Computed values

Compound & Space group & System & expt. & Theory & Remark & Result \\
\hline
rhombohedral Cr1 Cu1 S2 & R3m, No. 160 & - & ordered moment 2.37 μB (for Cr, by neutron diffraction) & WC & - & highest spin magnetic moment among all atomic sites 2.872 μ_B \\
SnGeS3Se & C2/m & Br substituting for S (next to 1 Ge and 2 Sn), 1 in 12 & - & DFT (LDA) & - & theoretical electronic gap between occupied and empty levels 0.000 eV \\
Hf2ZrCN2 & I4/mmm & (001) surface, 20.8 Å film & - & DFT-PBEsol & - & electron work function 2.46 eV \\
monoclinic Co1 Cu1(100) slab & C2/m, No. 12 & film 4.0 angstroms in thickness & - & DFT-PBEsol & - & E$_{surf}$ 1.96 J/m2 \\
orthorhombic As1 Bi2 Ga3 & Imm2, No. 44 & - & - & DFT-PBE & doubtful & density of electronic states g(E) within roughly 0.2 eV on either side of the Fermi level 0.062 states/eV per atom \\
trigonal Al1 As1 Ga1 N1 & P3m1, No. 156 & neutral missing Ga atom, 36 atoms/cell & - & DFT-PBEsol & - & largest displacement of a host atom 0.435 Å \\
rhombohedral Al4 Co1 Ru1 & R$\bar{3}$m, No. 166 & - & - & DFT-PBEsol & - & density of electronic states g(E) within roughly 0.2 eV on either side of the Fermi level 0.513 states/eV per atom \\
rhombohedral ordered InTe$_{0.5}$Se$_{0.5}$ & R3m, No. 160 & - & - & PBE+D4 & without LO-TO splitting & maximum zone-center phonon frequency (no LO-TO splitting) 207 1/cm \\
ScZrCu2Si4 & P4mm & - & - & DFT-PBE & - & length of lattice vector a 3.732 Å; c lattice constant 8.986 Å; density ρ 4.984 g/cm3; average nearest-neighbor distance 2.553 Å; average distance between Sc and its 12 nearest neighbours 2.872 Å \\
tetragonal Ga2 Nb3(100) slab & P4/mbm, No. 127 & film 10.4 angstroms in thickness & - & DFT-PBE & - & electron work function 4.21 eV \\
orthorhombic Hf1 Si6 Ta2(001) slab & C222, No. 21 & film 6.6 angstroms in thickness & - & DFT (r2SCAN) & - & electron work function 4.11 eV \\
orthorhombic Co1 Fe1 Pt2 & Cmmm, No. 65 & - & - & MACE-MPA-0 (machine-learned potential) & - & B$_0$ 220 GPa \\
trigonal Ga3 In1 S2 Se2 & P3m1, No. 156 & substitutional I on the S site (next to 3 In), 1/8 substitution & - & PBE+D3(BJ) & - & length of lattice vector a 3.767 Å; c lattice constant 16.14 Å; ⟨d⟩ from the doped site to its 3 NNs 2.963 Å; volume change per atom 2.563 % \\
monoclinic Ge2 N4 Si1 & Pm, No. 6 & neutral missing N atom (site 2 of 8), 42 atoms/cell & - & DFT-PBEsol & - & mean outward relaxation of the nearest neighbours around the defect -0.119 Å; largest displacement of a host atom 0.226 Å \\
zinc-blende CdSe & F$\bar{4}$3m, No. 216 & neutral missing Cd atom, 32 atoms/cell & - & PBE+D4 & - & highest spin magnetic moment among all atomic sites 0.000 μ_B \\
trigonal Mo4 S2 Se5 Te1 & P3m1, No. 156 & substitutional P on the S site (site 1 of 2), 1/6 substitution & - & MACE-MPA-0+D3(BJ) (machine-learned potential) & - & ΔE$_{sub}$ 1.60 eV \\
orthorhombic Fe2 P1 Si1(010) slab & Pmc2$_1$, No. 26 & film 17.7 angstroms in thickness & - & DFT-PBEsol & doubtful & E$_{surf}$ 3.53 J/m2 \\
triclinic Ge2 Sb2 Te5 & P$\bar{1}$, No. 2 & - & Ge2 Sb2 Te5 (layered tetradymite-like, P-3m1): formation enthalpy -96.16 kJ/mol (298 K, silver-saturated, extrapolated from 455-505 K, EMF of galvanic cells) & DFT-PBE & doubtful: it includes the strain energy of another functional's geometry & E$_f$ -0.05 eV/atom \\
1T-CrTe$_2$ & P$\bar{3}$m1, No. 164 & 2D form, 3L & - & DFT (LDA) & - & density of electronic states g(E) within roughly 0.2 eV on either side of the Fermi level 0.590 states/eV per atom; spin polarisation near the Fermi level 51.01 %; highest spin magnetic moment among all atomic sites 3.252 μ_B \\
orthorhombic B2 Co1 Fe1(100) slab & Pmn2$_1$, No. 31 & film 4.5 angstroms in thickness & - & DFT-PBEsol & - & magnetization M 0.35 μB/atom \\
beta-GaS & P6$_3$/mmc, No. 194 & 2D form, 4L & GaS (2H hexagonal, P63/mmc): band gap 2.7 eV (few layers, 5 layers, spectroscopic imaging ellipsometry) & HSE06@PBE & - & theoretical E$_{gap}$ 2.45 eV \\
tetragonal Ge1 Sc2 Te4(100) slab & I$\bar{4}$m2, No. 119 & film 8.9 angstroms in thickness & - & DFT-PBEsol & - & electron affinity (EA) 4.24 eV \\
orthorhombic InS & Pnnm & (001) surface, 5.9 Å film & - & hybrid DFT (HSE06) & - & electron affinity (EA) 4.60 eV \\
trigonal Cd3 S5 Te1 Zn3 & P3m1, No. 156 & neutral missing S atom (site 5 of 5), 36 atoms/cell & - & DFT-PBE & - & mean outward relaxation of the nearest neighbours around the defect -0.319 Å; largest displacement of a host atom 0.477 Å \\